Computed values

KHF2 [I4/mcm], +1.5% uniaxial strain along [100], other dimensions held | r²SCAN | calculated bandgap energy 8.32 eV
MgCl2, sheet | HSE06 | calculated bandgap energy 7.30 eV
Mn2PtPd5 [P4/mmm], on the lattice of Mn2PtNi5 | PBEsol | calculated bandgap energy 0.00 eV
PtPd3Ge2Si2 [Pm], at 2 GPa | r²SCAN | calculated bandgap energy 0.00 eV
MnRuCo2Pt2Ni2 [P4/mmm], -2.4% biaxial strain in the (001) plane | r²SCAN | calculated bandgap energy 0.00 eV
GeBi4Te7 [P-3m1], -2.25% uniaxial strain along [1-100] | PW91 | calculated bandgap energy 0.45 eV [measured: unstrained GeBi4Te7 (P-3m1): band gap = 0.21 eV (powder, temperature dependence of resistivity in the intrinsic region)]
alpha-LiBi, at 1 GPa | r²SCAN | calculated bandgap energy 0.00 eV [measured: LiBi (P4/mmm) at ambient pressure: band gap = 0 eV (a metal, no gap)]
CoNiSi4 [C2/m], +1% biaxial strain in the (001) plane | LDA | calculated bandgap energy 0.00 eV
MnP2O7 [P63/m], spins alternating (0001) planes | LDA | calculated bandgap energy 1.76 eV
PdSc2SnO6 [P-6m2], on the lattice of NiSc2SnO6 | PBE | calculated bandgap energy 0.00 eV
LiAlCl4 (lithium tetrachloroaluminate), 2D form | HSE06 | calculated bandgap energy 6.01 eV
ScInO3 [R3c], +1.5% biaxial strain in the (10-10) plane | PBEsol | calculated bandgap energy 2.71 eV
Au3In4Sn2 [P-3m1], +2.25% uniaxial strain along [0001] | LDA | calculated bandgap energy 0.00 eV
SrC2N2S2 [C2/c], -1% biaxial strain in the (001) plane | HSE06@PBE | calculated bandgap energy 5.01 eV
Sc2H3Br3 [R32] | HSE06 | calculated bandgap energy 2.98 eV
kesterite-type CZTS, +1.6% biaxial strain in the (001) plane, other dimensions held | PBE (remark: doubtful: the gap is so narrow that the bands may be crossed or inverted) | calculated bandgap energy 0.10 eV
Al7CCl12 [R-3], on the lattice of Ga7CCl12 | PBE+D3(BJ) | calculated bandgap energy 0.00 eV
Mg2CdZnO4 [P3m1], +2% biaxial strain in the (11-20) plane | WC | calculated bandgap energy 0.79 eV
orthorhombic Ag2SO4 [Fddd] | PBE | calculated bandgap energy 1.20 eV [measured: optical gap = 3.86 eV (at room temperature, by diffuse reflectance, on a polycrystalline sample)]
LuYTa2O8 [P2] | PBE | calculated bandgap energy 4.12 eV
In3AlGa2P3As3 [P31m] | PBEsol | calculated bandgap energy 0.00 eV
Ag2Cu3InSn2 [Pm], at 1.5 GPa | r²SCAN | calculated bandgap energy 0.00 eV
CdZnSSe [P-6m2] | PBE0 | calculated bandgap energy 1.54 eV [measured: Cd0.5Zn0.5S0.5Se0.5 (wurtzite, P63mc): band gap = 2.43 eV (film, 300 K, optical transmission)]
ordered Cs0.2Rb0.8 [C2/m] | LDA | calculated bandgap energy 0.00 eV